crystal & space group & system & functional & remark & calculated E$_{g}$ [eV] & experiment \\
\hline
GaAlPAs & Pmm2 & -1.6% uniaxial strain along [010] & GW (G0W0@PBE) & - & 1.64 & - \\
ordered PtS0.5Se0.5Te & #6 & (001)-plane biaxial strain: -2% & DFT (LDA) & - & 0.00 & - \\
Ag3SiP7 & P21/m & - & HSE06@PBE & - & 1.02 & - \\
InN$_{2}$Sc & P3m1 & (0001) plane strained biaxially by +3.6% & DFT-PBE & - & 0.90 & - \\
AlN$_{5}$Sc$_{4}$ & Immm & (010) plane strained biaxially by +2.4% & DFT-HSE06 & - & 1.22 & - \\
WMoS2Se2 & P-6m2 & -1% biaxial strain in the (0001) plane & HSE06@PBE & - & 1.27 & WMoS2Se2 (alloy, P63/mmc): optical gap 1.74 eV (nanostructure, UV-Vis absorbance) \\
ReSTe & F$\bar{4}$3m & - & DFT-PBEsol & doubtful: the gap is so narrow that the bands may be crossed or inverted & 0.09 & - \\
Al$_{2}$GaN$_{4}$Sc & Pm & - & DFT-r2SCAN & - & 3.72 & - \\